Calculated properties

According to r2SCAN+rVV10, CsIn2AsS2 (P-4m2, tetragonal) has a volume of 29.0 Å³/atom.

According to r2SCAN meta-GGA, RbKCdSiS4 (I-4) has a volume of 27.0 Å³/atom.

According to r2SCAN+D4, HfPtGe (Pnma) has a volume of 16.7 Å³/atom.

According to r2SCAN meta-GGA, MgHCl (P4/nmm) has a volume of 14.6 Å³/atom.

At the DFT (PBE) level, Mn2Pd4BiSb (R-3m, rhombohedral) shows a volume of 17.6 Å³/atom.

Experimentally, KReO4 (I41/a) has a volume of 16.92 Å³/atom (diffraction). At the r2SCAN meta-GGA level, KReO4 (I41/a) shows a volume of 16.9 Å³/atom.

At the r2SCAN meta-GGA level, Cs2NaBP2 (Immm, orthorhombic) shows a volume of 33.2 Å³/atom.

At the r2SCAN meta-GGA level, SiB4P3 (P-43m, cubic) shows a volume of 11.9 Å³/atom.

At the r2SCAN meta-GGA level, PtHgIn (F-43m) shows a volume of 22.0 Å³/atom.

Measurements on FeNi3 (Pm-3m) find a volume of 11.14 Å³/atom (diffraction). At the r2SCAN meta-GGA level, L12 FeNi3 shows a volume of 10.8 Å³/atom.

At the r2SCAN meta-GGA level, NaAlSeS (Pna2_1, orthorhombic) shows a volume of 24.4 Å³/atom.

At the r2SCAN meta-GGA level, ZnHfF6 (P4_2/m, tetragonal) shows a volume of 11.1 Å³/atom.

At the r2SCAN meta-GGA level, half-Heusler VCoGe shows a volume of 13.6 Å³/atom.

According to r2SCAN meta-GGA, CsSb3Te2 (Cm, monoclinic) has a volume of 37.8 Å³/atom.

At the r2SCAN+rVV10 level, Sb2Si3O9 (P6_3/m, hexagonal) shows a volume of 13.4 Å³/atom.

When Cs2Sn2O3 (Pnma) is measured, the volume is 26.63 Å³/atom (diffraction). According to r2SCAN+rVV10, Cs2Sn2O3 (I213) has a volume of 25.2 Å³/atom.

Experiment gives K2SnO3 (Pnma) a volume of 17.66 Å³/atom (diffraction). According to r2SCAN meta-GGA, potassium stannate (Cmc2_1, orthorhombic) has a volume of 17.5 Å³/atom.

At the DFT (PBEsol) level, Sc2HfSe4 (I4/mmm) shows a volume of 21.4 Å³/atom.

At the optB86b-vdW level, Hg3TaS2 (R3m, rhombohedral) shows a volume of 23.3 Å³/atom.

According to r2SCAN meta-GGA, AcBiO2Se (I4mm) has a volume of 20.7 Å³/atom.

In the lab, InI (Cmcm) shows a volume of 37.20 Å³/atom (diffraction). According to HSE06+D3, indium(I) iodide (Cmcm, orthorhombic) has a volume of 34.7 Å³/atom.

At the HSE06 hybrid DFT level, Ga2Se2S (Imm2, orthorhombic) shows a volume of 24.7 Å³/atom.

According to r2SCAN meta-GGA, MgAuAl (F-43m, cubic) has a volume of 19.8 Å³/atom.

At the DFT (PBEsol) level, CsHBr2 (P4/mmm, tetragonal) shows a volume of 36.7 Å³/atom.